## Pb2HgSTe2 (P3m1)
RPBE results
cell volume per atom: 42.2 Å³/atom

## Hf2TiN3 (C2/c, no. 15)
PBE results
formation energy from the elements: -1.74 eV/atom

## 10H-carborundum (P3m1, no. 156), +3.6% [1-100] uniaxial strain
HSE06@PBE results
calculated band gap: 2.68 eV
experimental value: unstrained SiC (hexagonal, P63mc): band gap 3.0 eV (293 K)

## zinc-blende cadmium(II) telluride (F-43m, no. 216), +0.5% [111] uniaxial strain
PBE results
cell volume per atom: 36.9 Å³/atom
experimental value: unstrained CdTe (F-43m): volume 34.01 Å³/atom (diffraction)